compound	symmetry	method	remark	result	lab value
ZnPd3La3P2	P63/mmc, No. 194	r2SCAN meta-GGA	-	formation energy -1.16 eV/atom	-
CrScLa2O6	C2/c, No. 15	r2SCAN meta-GGA	-	formation energy -3.49 eV/atom	-
AgRbS	P-6m2, No. 187	r2SCAN+rVV10	-	formation energy -0.77 eV/atom	-
Ni3Ba2O8	R-3m, No. 166	r2SCAN+U	-	formation energy -1.37 eV/atom	-
SnMn4K2Te3	Amm2, No. 38	r2SCAN meta-GGA	-	largest atomic moment 4.19 μB; magnetisation 0.00 T; lead of parallel spins over the best other order -316 meV per magnetic atom	-
platinum trifluoride	R-3, No. 148	r2SCAN meta-GGA	-	density 7.83 g/cm³; energy above competing phases 26 meV/atom; cohesive energy 3.40 eV/atom	-
Ni3S2	P21/m	r2SCAN meta-GGA	-	formation energy -0.28 eV/atom	Ni3S2 (heazlewoodite, R32): formation enthalpy -48.5 kcal/mol
Sn2MgP2	R-3m, No. 166	rev-vdW-DF2	-	calculated band gap 0.00 eV	-
Cs2LiAlH6	P-3m1	r2SCAN meta-GGA	-	volume 16.2 Å³/atom	-
ZrSi2	Fddd	DFT (PBE)	-	calculated band gap 0.00 eV	ZrSi2 (phase not stated): band gap 0 eV (metallic, no gap)
zinc thioindate	I-4, No. 82	r2SCAN+rVV10	-	volume 23.6 Å³/atom	ZnIn2S4 (R3m): volume 22.90 Å³/atom (diffraction)
Heusler Ni2LiGe	Fm-3m, No. 225	r2SCAN meta-GGA	-	volume 11.1 Å³/atom	-
Nb2I5Br3	P1	HSE06 hybrid DFT	-	calculated band gap 1.40 eV	-
FeOCl·2H2O	P1, No. 1	r2SCAN meta-GGA	-	volume 10.6 Å³/atom	-
CrI2	Pnnm	r2SCAN+U+rVV10	-	calculated band gap 0.96 eV	-
Mg2YF7	P-31m, No. 162	r2SCAN meta-GGA	-	density 4.03 g/cm³; energy above competing phases 186 meV/atom; cohesive energy 5.28 eV/atom	-
MgLi2S2	P-3m1, No. 164	HSE06 hybrid DFT	-	calculated band gap 4.63 eV	-
Re2H	P-3m1, No. 164	DFT (PBE)	-	volume 10.5 Å³/atom	-
sodium azide	Pnnm, No. 58	HSE06 hybrid DFT	-	calculated band gap 5.82 eV	-
α-BIBO	C2, No. 5	HSEsol	-	calculated band gap 5.34 eV	band gap 4.55 eV (single crystal)
Sr2MnZn2As2O2	I4/mmm	r2SCAN meta-GGA	-	formation energy -1.56 eV/atom	-
AuNiRbF6	I-4, No. 82	r2SCAN+U	-	density 5.10 g/cm³	-
Mg2NBr	P-3m1, No. 164	r2SCAN meta-GGA	-	density 3.07 g/cm³; energy above competing phases 164 meV/atom; cohesive energy 3.44 eV/atom	-
Co4ScCe	F-43m, No. 216	DFT (PBE)	-	volume 14.2 Å³/atom	-
OsO2F	Cc, No. 9	r2SCAN+rVV10	-	volume 11.7 Å³/atom	-
La3KP2S2	R-3m, No. 166	r2SCAN+rVV10	-	density 4.28 g/cm³; energy above competing phases 3 meV/atom; cohesive energy 5.37 eV/atom	-
bismuth tungsten oxide	Aea2, No. 41	r2SCAN+rVV10	-	density 9.45 g/cm³; energy above competing phases -49 meV/atom; cohesive energy 5.30 eV/atom	Bi2WO6 (Pca21): density 9.5 g/cm³
SnBaAg2S4	I-42m, No. 121	HSE06 hybrid DFT	-	formation energy -0.89 eV/atom	-
AgRbCsF6	I-4m2, No. 119	r2SCAN meta-GGA	the magnetic order is undecided	magnetic moment 0.00 μB/atom	-
Fe2Co2Sr5O11	C2/m, No. 12	r2SCAN+U	-	calculated least direct gap 1.52 eV	-
CsMn2F6	Pnma	r2SCAN+U	-	formation energy -2.97 eV/atom	-
ThAg2F6	P-62m, No. 189	r2SCAN+rVV10	-	density 7.42 g/cm³; cohesive energy 5.03 eV/atom	-